Simulation summary

| Crystal | Symmetry | Theory | Remark | Formation energy [eV per atom] | experimental value |
|---|---|---|---|---|---|
| monoclinic Ba$_{3}$Al$_{2}$TiO$_{8}$ | Cm | PBEsol | - | -2.83 | - |
| trigonal Ru$_{5}$Co | P$\bar{3}$m1 | PBE | - | 0.05 | - |
| rhombohedral In$_{2}$SeS | R3m | PBEsol+D3(BJ) | - | -0.54 | - |
| hexagonal BaMnS$_{3}$ | P6$_{3}$/mmc | MACE-MPA-0 (machine-learned potential) | - | -1.21 | - |
| orthorhombic Ru$_{2}$WVO$_{8}$ | Cmmm | r2SCAN | - | -1.80 | - |
| Mn2CuAgIn8 | P422 | PBEsol | doubtful: it includes the strain energy of another functional's geometry | 0.06 | - |
| IrPt2CuAl2 | P-4m2 | MS2 | doubtful: it includes the strain energy of another functional's geometry | -0.23 | - |
| monoclinic TaNbCN | Pm | PBEsol | - | -0.43 | - |
| orthorhombic Hg$_{4}$BeTe$_{5}$ | Imm2 | vdW-DF-cx | - | -0.12 | - |
| CuPt-type Ga$_{2}$AsSb | - | PBE | - | -0.23 | - |
| monoclinic In$_{2}$Ga$_{2}$SiO$_{8}$ | C2/m | PBE | doubtful: it includes the strain energy of another functional's geometry | -1.78 | - |
| SrHfFe2Ga10 | Pmmm, no. 47 | r2SCAN | doubtful: it includes the strain energy of another functional's geometry | -0.17 | - |
| Li2H | P-3m1 | SevenNet-0 (machine-learned potential) | - | -0.27 | - |
| orthorhombic CdHgZnSe$_{3}$ | Imm2 | LAK | doubtful: it includes the strain energy of another functional's geometry | -0.56 | - |
| hexagonal Ag$_{6}$BSi$_{2}$ | P$\bar{6}$2m | PBE | - | 0.39 | - |
| tetragonal Cs$_{2}$Ge$_{2}$Cl$_{3}$Br$_{3}$ | P$\bar{4}$m2 | PBE | - | -1.28 | - |
| hexagonal La$_{5}$Sb$_{3}$ | P6$_{3}$/mcm | PBE+D3(BJ) | - | -1.04 | formation enthalpy = -853.7 kJ/mol (300 K, direct-reaction isoperibol calorimetry) |
| In4AlAs2Sb3 | R3m | LDA | doubtful: it includes the strain energy of another functional's geometry | -0.10 | - |
| NaBBr4 | Cmcm, no. 63 | PBE+D3(BJ) | - | -1.03 | - |
| trigonal VMoAs$_{2}$ | P3m1 | LAK | doubtful: it includes the strain energy of another functional's geometry | -0.29 | - |
| B3 ZnO | - | PBEsol | - | -1.48 | ZnO (wurtzite, P63mc): formation enthalpy = -350.5 kJ/mol (298.15 K) |
| monoclinic Nb$_{3}$WPd$_{4}$Si$_{4}$ | Pm | PBE | doubtful: it includes the strain energy of another functional's geometry | -0.56 | - |
| tetragonal Ti$_{2}$CoAl | P4/mmm | PBE | - | -0.35 | - |
| tetragonal ScPb$_{2}$SbO$_{6}$ | P4/mmm | MACE-MPA-0 (machine-learned potential) | - | -1.96 | - |